DFT results

Task: estimate the DFT-r2SCAN result for La2WN2 (P4/nmm).
Answer: volumetric mass density 8.97 g/cc, energy relative to competing phases 146 meV per atom, cohesive energy 6.15 eV/atom and DOS(EF) 0.30 per eV per atom

Task: estimate the DFT-r2SCAN result for Ca2Au4CdSn (Amm2).
Answer: total magnetic moment per atom 0.00 Bohr magnetons per atom

Q: What does r²SCAN+rVV10 give for Na2Mn3O7 (P-1)?
A: The formation enthalpy is -2.11 eV/atom.

In experiments on TlAgS (Pnma), the formation enthalpy is -72.91 kJ/mol, or -0.2519 eV/atom (298 K, EMF).
Q: What does r²SCAN+rVV10 give for TlAgS (P2_1/m)?
A: The formation enthalpy is -0.24 eV/atom.

Task: estimate the DFT-r2SCAN result for Co8P (I4/mmm).
Answer: total magnetic moment per atom 1.56 Bohr magnetons per atom

In the lab, HgCr2O4 (Fd-3m) shows a volume of 11.53 Å³/atom (293 K, diffraction).
Task: estimate the PBE0 result for spinel mercury chromite.
Answer: V/N 11.6 Å3/atom

Q: What does AFQMC on cohesion (with the RPA's size correction) give for CdSb2O6 (P-31m)?
A: The AFQMC atomization energy per atom is 4.09 eV/atom and the correlation fraction of the cohesive energy (E_coh^corr/E_coh) is 53 %.

Q: What does r²SCAN+rVV10 give for Pb2MnNbO6 (Cm)?
A: The theoretical minimum direct band gap is 1.11 eV.

As measured, InN (P63mc) has a volume of 15.39 Å³/atom (diffraction) and a formation enthalpy of -4.8 kcal/mol (298 K).
Task: estimate the DFT-PBE result for rock-salt indium mononitride (compare: structure).
Answer: volume per atom (PBE) 13.03 Å3/atom and energy of formation calculated with the PBE functional 0.335 eV/atom

Task: estimate the DFT-r2SCAN result for CoRuSb3As (C2/m).
Answer: V/N 19.6 Å3/atom

Q: What does PBE+U give for Ac2NiMnO6 (R-3)?
A: The V/N is 12.6 Å3/atom.

Q: What does DFT-PBE give for Tm3Sc4S8 (R-3m)?
A: The V/N is 19.9 Å3/atom.

Q: What does DFT-r2SCAN give for AgUF6 (P4_2/m)?
A: The volumetric mass density is 6.56 g/cc, the energy relative to competing phases is -53 meV per atom and the cohesive energy is 4.88 eV/atom.

Q: What does DFT-r2SCAN give for NiAuAs2 (P-3m1) (ISPIN = 1)?
A: The theoretical Eg is 0.00 eV.

Task: estimate the DFT-HSE06 result for CuMnF4 (I4/mcm).
Answer: site magnetic moment (max.) 4.42 Bohr magnetons and magnetic polarization J 0.68 T

In the lab, Mn2B (I4/mcm) shows a formation enthalpy of -91.6 kJ/mol (tetragonal, 298 K).
Q: What does DFT-PBE give for dimanganese boride (I4/mcm)?
A: The formation enthalpy is -0.39 eV/atom.